Computed values

compound	space group	theory	volume [Å³ per atom]	experiment
CsRbRe2N4F4	C2	PBEsol	18	-
ordered Al0.5In0.5N	Cm	optB88-vdW	13	-
CaAgAs	P6_3/mmc	r2SCAN	22	CaAgAs (P-62m): volume 21.32 Å³/atom (diffraction)
AlInB4N6	Cm	PBE	10	-